formula & symmetry & experiment & theory & remark & highest optical phonon frequency at Γ [cm^-1] \\
\hline
ilmenite-type MgGeO3 & R-3 & highest zone-centre phonon = 719 cm⁻¹ (powder, 293 K, Raman spectroscopy) & r²SCAN+U & without LO-TO splitting & 714 \\